DFT results

r2SCAN run on delafossite silver gallium oxide [R-3m], -0.8% uniaxial strain along [0001] finished: mean atomic volume = 12 Å³/atom; vs expt.: unstrained AgGaO2 (Pna21): volume = 13.59 Å³/atom (293 K, diffraction)
PET-MAD-S 1.6 (machine-learned potential) run on triuranium silicide (U3Si) [I4/mcm], +1.2% biaxial strain in the (100) plane finished: mean atomic volume = 19 Å³/atom; vs expt.: unstrained U3Si (I4/mcm): volume = 19.77 Å³/atom (diffraction)